Simulation summary

[MGGAC] calcium titanium oxide (Ca3Ti2O7) (#139), cell parameters taken from Sr3Ti2O7: calculated electronic band gap = 2.56 eV; vs observed: unstrained Ca3Ti2O7 (Cmc21): band gap 3.94 eV (single crystal, 300 K, optical absorption)